{"formula": "Bi4O4TeSe", "sg": "Cmmm", "case": "+2% uniaxial strain along [010], other dimensions held", "xc": "MS2", "theoretical direct band gap [eV]": 0.880}
{"formula": "orthorhombic Pb₂SSe", "sg": "Amm2, no. 38", "xc": "DFT (LDA)", "theoretical direct band gap [eV]": 0.791, "experiment": "PbS0.5Se0.5 (alloy, Fm-3m): band gap 0.33 eV (300 K)"}
{"formula": "Ge2Si", "sg": "Imm2", "xc": "HSE06@PBE", "theoretical direct band gap [eV]": 1.627}
{"formula": "S₃Sc₄Se₃", "case": "2D form", "xc": "SCAN", "theoretical direct band gap [eV]": 1.956}
{"formula": "B1 FRb", "xc": "HSEsol+SOC", "theoretical direct band gap [eV]": 7.710, "experiment": "band gap 10.3 eV (NaCl structure)"}
{"formula": "tetragonal GaLaO₄Sr", "sg": "I4mm, no. 107", "xc": "DFT-PBEsol", "theoretical direct band gap [eV]": 3.514}
{"formula": "Mo₃SSe₅", "case": "2D form, biaxial in-plane strain ε = +0.75%", "xc": "DFT-PBE", "theoretical direct band gap [eV]": 1.404}
{"formula": "tetragonal Cl₆K₂Sn", "sg": "P4/mnc, no. 128", "xc": "DFT (LDA)", "theoretical direct band gap [eV]": 2.442}
{"formula": "trigonal B₃PSb₂", "sg": "P3m1, no. 156", "xc": "DFT (LDA)", "theoretical direct band gap [eV]": 1.069}
{"formula": "monoclinic AgLiO₃Si", "sg": "Pm, no. 6", "case": "keeping the LiAgCO₃ lattice", "xc": "DFT-r2SCAN", "theoretical direct band gap [eV]": 0.529}
{"formula": "2H-MoTe2", "sg": "P63/mmc", "case": "+1.5% uniaxial strain along [11-20]", "xc": "GW (G₀W₀@PBEsol)", "theoretical direct band gap [eV]": 1.187, "experiment": "MoTe2 (P63/mmc): smallest direct gap 1.06 eV (roughly, as the A exciton's energy, at an unstated temperature, by spectroscopic ellipsometry, on exfoliated multilayer flakes)"}
{"formula": "Si2GeO6", "sg": "C222", "case": "at 20 GPa", "xc": "DFT (LDA)", "theoretical direct band gap [eV]": 3.420}
{"formula": "tetragonal BaCaO₈W₂", "sg": "I4̄, no. 82", "case": "-1.5% biaxial (001) strain at constant perpendicular cell length", "xc": "AM05", "theoretical direct band gap [eV]": 4.306}
{"formula": "In₂SeTe", "case": "2D form, biaxial in-plane strain ε = +0.75%", "xc": "DFT-PBEsol", "theoretical direct band gap [eV]": 1.142}
{"formula": "trigonal AlGaN₂", "sg": "P3m1, no. 156", "case": "(101̄0)-plane biaxial strain: +1.5%", "xc": "HSE06@PBE", "theoretical direct band gap [eV]": 3.636}
{"formula": "tetragonal InKTe₂", "sg": "I4/mcm, no. 140", "case": "keeping the TlInTe₂ lattice", "xc": "HSE06@PBE", "theoretical direct band gap [eV]": 1.895}
{"formula": "monoclinic AlGa₂InP₄", "sg": "Pm, no. 6", "case": "uniaxial strain ∥ [001]: +2%, transverse dimensions constant", "xc": "HSE06@PBE", "theoretical direct band gap [eV]": 1.893}
{"formula": "triclinic GeN₄OSeSi₃", "sg": "P1, no. 1", "xc": "PBE0@PBE", "theoretical direct band gap [eV]": 5.742}
{"formula": "rhombohedral BiLi₇O₆", "sg": "R3, no. 146", "xc": "HSEsol", "theoretical direct band gap [eV]": 3.449}
{"formula": "monoclinic Ge₃Si₁₃", "sg": "Cm, no. 8", "case": "(001)-plane biaxial strain: +0.8%", "xc": "HSE06@PBE", "theoretical direct band gap [eV]": 1.424}
{"formula": "monoclinic Ga₂InP₃", "sg": "Cm, no. 8", "case": "[100] axis strained uniaxially by +0.75%", "xc": "DFT-PBEsol", "theoretical direct band gap [eV]": 1.061}
{"formula": "H₂O₂Zn", "case": "2D form, biaxial in-plane strain ε = +1%", "xc": "DFT-HSE06", "theoretical direct band gap [eV]": 3.959}
{"formula": "cubic N₄Sn₃", "sg": "I4̄3d, no. 220", "xc": "DFT-r2SCAN", "theoretical direct band gap [eV]": 0.539, "experiment": "N4Sn3 (γ, spinel, Fd-3m): band gap 1.6 eV (direct, approximate)"}
{"formula": "rhombohedral Ge₉Si₅", "sg": "R3m, no. 160", "case": "(0001)-plane biaxial strain: +0.8%", "xc": "DFT-PBE", "theoretical direct band gap [eV]": 0.386}
{"formula": "ScGe2SbS5", "case": "sheet", "xc": "DFT-HSE06", "theoretical direct band gap [eV]": 1.181}
{"formula": "tetragonal Ba₂O₆SnTi", "sg": "P4/mmm, no. 123", "case": "uniaxial strain ∥ [001]: +2%, transverse dimensions constant", "xc": "DFT-HSE06", "theoretical direct band gap [eV]": 4.160}
{"formula": "trigonal B₂GaN₂P", "sg": "P3m1, no. 156", "case": "8 GPa", "xc": "HSE06@PBE", "theoretical direct band gap [eV]": 1.807}
{"formula": "tetragonal Li₂O₆SbV", "sg": "P4/m, no. 83", "xc": "DFT-PBEsol", "theoretical direct band gap [eV]": 1.093}
{"formula": "2H-S₂Sn", "sg": "P3̄m1, no. 164", "xc": "HSEsol", "theoretical direct band gap [eV]": 2.091, "experiment": "smallest direct gap 2.88 eV (CdI2 type, single crystal, forbidden direct transitions, optical absorption)"}
{"formula": "tetragonal Al₂AsSb", "sg": "P4̄m2, no. 115", "case": "[110] axis strained uniaxially by +1%", "xc": "DFT-PBE", "theoretical direct band gap [eV]": 0.699}
{"formula": "InGa3Te2Se2", "sg": "P3m1", "case": "-0.8% biaxial strain in the (0001) plane", "xc": "r²SCAN+D4", "theoretical direct band gap [eV]": 0.868}
{"formula": "KLaTi2O6", "sg": "Amm2", "case": "+1% uniaxial strain along [100]", "xc": "DFT-PBE", "theoretical direct band gap [eV]": 2.057}